MgZnSi2P4 in C2 was studied in r²SCAN+rVV10, where its bulk modulus K equals 88 GPa.
CsKIn2Sb8 in C2 was studied in r²SCAN+rVV10, where its bulk modulus K equals 17 GPa.
BaAgCuAlSe4 in I-4 was studied in r²SCAN+rVV10, where its bulk modulus K equals 53 GPa.
Within DFT-r2SCAN, Ir5Si3 in R-3m is found to have a bulk modulus K of 270 GPa.
Within DFT-r2SCAN, PbNb2O6 (lead metaniobate) in C2/c is found to have a bulk modulus K of 105 GPa.
In the lab, AlBO3 (R-3c) shows a bulk modulus of 207.2 GPa (synchrotron powder XRD in a diamond anvil cell at room temperature). AlBO3 (aluminum orthoborate) in C2/c was studied in DFT-r2SCAN, where its bulk modulus K equals 266 GPa.
Within DFT-r2SCAN, TbNbO4 (terbium niobate) in P2/c is found to have a bulk modulus K of 167 GPa.
Mg2Cu in Fddd was studied in DFT-r2SCAN, where its bulk modulus K equals 62 GPa.